DFT results

Formula	Symmetry	System	measured	Method	Remark	Result
β-tin monoselenide	-	+1.6% biaxial strain in the (010) plane	-	rev-vdW-DF2	-	lowest optical phonon frequency at Γ (imaginary shown as negative) -59.02 1/cm
Ta4Eu5O15	P-3m1	-	-	PBE+U	-	formation energy from the elements -3.44 eV per atom
InVO4 (indium vanadate)	Cmmm	-	-	AM05	-	CBM effective mass 0.76 m0
stannite HgCu2GeS4	I-42m	+1.5% uniaxial strain along [110]	-	PBEsol	-	energy relative to the unstrained structure 1.079 meV atom⁻¹; uniaxial normal stress (compression negative) 1.256 GPa
Cd2PI	R3m	-0.75% biaxial strain in the (0001) plane	-	PBE+D3(BJ)	-	volume per atom 30.8 A^3/atom
TiHfSrBaO6	F-43m	-	-	SCAN	-	theoretical min. direct gap 2.932 eV
GaIn3Br3	Pm-3m	-	-	PBE	-	volume per atom 31.4 A^3/atom
AgCo	P-6m2	spins ferromagnetic	-	PBE	-	DOS within ~0.4 eV of E_F 1.046 states/eV per atom; spin polarisation near the Fermi level -71.27 %; largest local spin magnetic moment μ_spin 1.868 Bohr magnetons
HfTaC2	R-3m	-	-	PBE	-	DOS within ~0.2 eV of E_F 0.284 states/eV per atom; Fermi velocity averaged over the Fermi surface 7.320 10⁵ m/s
TaNbVN3	P3m1	-1% uniaxial strain along [1-100]	-	LDA	-	volume per atom 9.7 A^3/atom
Al3Ga3Au2Ir2	Pm	+0.8% uniaxial strain along [001]	-	LDA	-	volume per atom 16.1 A^3/atom
PtCs2H6	Fm-3m	-	-	vdW-DF	-	volume per atom 21.0 A^3/atom
WNb3O8	Cmmm	-0.75% biaxial strain in the (100) plane	-	r2SCAN	-	maximum distance from O to its first-shell neighbors 2.100 angstrom; strain along the (100) plane normal 0.263 %
Ag7In3	P3m1	-1.6% uniaxial strain along [0001]	-	PBE	doubtful: the k-mesh, or the interpolation on it, may be too coarse	volume per atom 20.2 A^3/atom
Pt3PbCaO8	R3m	-	-	MACE-MPA-0 (machine-learned potential)	-	volume per atom 14.3 A^3/atom
AlInP2	P-4m2	-1% biaxial strain in the (001) plane	AlInP2 (alloy, F-43m): refractive index 2.9251 (film, at 1735.21 nm, spectroscopic ellipsometry at 1.735 µm)	PBE	-	lowest optical phonon frequency at Γ (imaginary shown as negative) 98.93 1/cm; mean high-frequency relative permittivity 9.401; n_avg (long-wavelength limit, mean over directions) 3.066